DFT results

TiVS4 (space group P2/m), sheet, 1 layer / PBE+D3(BJ) / ΔHf: -1.1 eV atom⁻¹
hexagonal Al1 In2 O6 Sc1 (space group P-6m2), fluorine substitutional on oxygen (next to 1 Al), 1 in 18 / PBEsol / lattice parameter a: 3.378 Å / length of lattice vector c: 12.23 Å / mean shortest interatomic distance from the doping site: 1.907 Å / relative change in volume per atom: 1.713 %
tetragonal Ba2 Sb1 (space group I4/mmm), (100) surface plane, 5.3 Å film / PBE / surface energy γ: 0.3 J m⁻²
wurtzite ZnS (space group P63mc) / PBEsol / computed bandgap: 1.9 eV; vs measured: band gap 3.91 eV (2H, 2 K, gap at Gamma)
rhombohedral As4 In8 N1 P3 (space group R3m) / PBEsol / ΔHf: -0.1 eV atom⁻¹
monoclinic Cl2 Nb1 S2 (space group C2/m), sheet, 1 layer / LDA / electron affinity: 4.3 eV
monoclinic ordered Zr0.5Ti0.5Si (space group P21/m), (010) surface plane, 7.3 Å film / LDA / vacuum work function: 4.0 eV
rhombohedral ordered ZnSe0.4Te0.6 (space group R3m) / PBE / B0: 48 GPa
MgZnSe2 (space group R3m), (11-20) surface, 12.2 Å film / WC / ionization potential: 5.9 eV
rhombohedral Li4 P2 Sr1 (space group R-3m) / PBE0@PBE / computed bandgap: 2.3 eV
RuNbO4 (space group F222) / r2SCAN / maximum site-projected spin moment: 0.611 μ_B
cubic perovskite BaTiO3 / PBEsol / mean electronic dielectric constant ε∞: 6.768 / orientationally averaged refractive index in the long-wavelength limit: 2.602 / extraordinary minus ordinary refractive index: 0.000; vs measured: refractive index 2.4 (cubic perovskite, single crystal); BaTiO3 (phase not stated): size of the birefringence 0.061 (single crystal, at 546 nm, melt-grown, ferroelectric phase); BaTiO3 (tetragonal perovskite, P4mm): electronic permittivity 5.3 (single crystal, ellipsometry)